DFT results

Compound, Symmetry, System, Theory, Remark, Result, experiment
orthorhombic InS, Pnnm, +1% axial strain in the [001] direction, r2SCAN, -, calculated band-gap energy 1.78 eV, "unstrained InS (β, orthorhombic, Pnnm): band gap 2.07 eV (indirect)"
orthorhombic InTi3, Cmcm, -, HSE06, -, mean atomic volume 17.8 Å^3/atom, -
GeSb2Se4, -, sheet, r2SCAN, -, calculated band-gap energy 0.29 eV, -
LaSF, P4/nmm, +1% biaxial strain in the (001) plane, HSE06, -, calculated band-gap energy 2.28 eV, "unstrained LaSF (P4/nmm): band gap 2.71 eV (powder, diffuse reflectance)"
monoclinic Al5As2N3, Cm, -, PBEsol, -, heat of formation -0.80 eV/atom, -
VIr2Zn, P4/mmm, -, MACE-MPA-0 (machine-learned potential), without LO-TO splitting, maximum zone-center phonon frequency (no LO-TO splitting) 241 cm⁻¹, -
NiPdPb2O8, Imm2, -, TPSS, "doubtful: the average over energy may be far from the value at the Fermi level itself, and can even change the other way", "near-Fermi-level density of states (DOS, window half-width ≈ 0.4 eV) 0.422 states/eV per atom", -
trigonal Co3Fe2, P3m1, -, EAM (force field), -, mean atomic volume 11.3 Å^3/atom, -
HfScIr2, P42/mmc, +1.2% uniaxial strain along [100], PBEsol, -, calculated band-gap energy 0.00 eV, -
trigonal Cd3SSe5Zn3, P3m1, -, PET-OMat-S+D3(BJ) (machine-learned potential), -, C44 16.13 GPa; Poisson's ratio (Hill) 0.348; polycrystalline longitudinal elastic wave velocity vl 3.896 km/s; vt (polycrystal) 1.882 km/s; Debye temperature ΘD from the average sound velocity 215.3 K, -
hexagonal AuO2Rh, P6_3/mmc, -, LAK, -, electron effective mass 0.56 m_e, -
tetragonal MnPd6Ti, P4/mmm, under an applied pressure of 10 GPa, HSE06, -, mean atomic volume 14.2 Å^3/atom, -